Calculated properties

1. hcp niobium: DFT-PBEsol electronic density of states near the Fermi level (within about 0.2 eV) 1.349 states/eV per atom
2. cubic lanthanum oxide, (111) in-plane biaxial strain of +0.8%: DFT-r2SCAN volume per atom 18.6 Å^3/atom [measured: unstrained La2O3 (Ia-3): volume = 18.62 Å³/atom (diffraction)]
3. RuPbO₃ (No. 140): DFT-r2SCAN ρ_calc 9.554 g/cm^3, average nearest-neighbour interatomic distance 2.113 Å, lattice parameter a 5.548 Å, c lattice constant 8.046 Å, ⟨d⟩ from the Pb site to its 12 NNs 2.806 Å
4. MnLaPS (No. 129), P = 12 GPa: DFT (LDA) net magnetic moment μ 0.38 μ_B/atom
5. Ni₂Fe₃ (No. 123), (100) in-plane biaxial strain of +1.5%: DFT-PBE net magnetic moment μ 1.82 μ_B/atom [measured: unstrained Fe0.6Ni0.4 (alloy, Fm-3m): saturation moment per atom = 1.82 μB]
6. Al₃Ni₂Co (No. 11): DFT-PBEsol lattice parameter a 4.935 Å, b-axis length 4.019 Å, c lattice constant 7.009 Å, ρ_calc 6.146 g/cm^3, average nearest-neighbour interatomic distance 2.453 Å, angle β between the conventional lattice vectors a and c 90.37 deg
7. Al₂CuAg (No. 187): DFT-PBE volume per atom 15.4 Å^3/atom
8. Mo4S3Se5 (P3m1), P3m1 order with 30% unlike pairs: DFT (LDA) volume per atom 18.6 Å^3/atom
9. tetragonal hafnium oxide, (001) in-plane biaxial strain of -1%: DFT-PBEsol perpendicular strain ε_⊥ along the (001) normal 0.448 %
10. PtHfSe₄ (No. 12), -2.4% (100) biaxial strain, out-of-plane dimension fixed: r2SCAN+D3(BJ) average nearest-neighbour interatomic distance 2.553 Å, minimum first-shell distance around Pt 2.529 Å, longest Pt–X distance (X = first-shell neighbor) 2.550 Å
11. Ca2SbTaO6 (I4/m): MACE-MPA-0 (machine-learned potential) (remark: without LO-TO splitting) top zone-centre optical mode 771 1/cm
12. Co2Cu (P-3m1): MEAM (force field) volume per atom 11.4 Å^3/atom
13. Cu₄AgPt (No. 6), +1% (001) biaxial strain, out-of-plane dimension fixed: EAM (force field) strain energy E_s 1.990 meV atom⁻¹, mean in-plane normal stress in the tension-positive convention 2.397 GPa
14. α-Ti (P63/mmc), +4.5% uniaxial strain along [11-20]: GFN1-xTB (tight binding) volume per atom 18.6 Å^3/atom [measured: unstrained Ti (P63/mmc): volume = 17.66 Å³/atom (diffraction)]
15. MgCd3Zn2Te6 (P3m1): PBEsol+D3 direction-averaged hole mass m_h (harmonic mean) 0.266 m0
16. LuNbO4 (P-4m2): LAK theoretical band gap 1.82 eV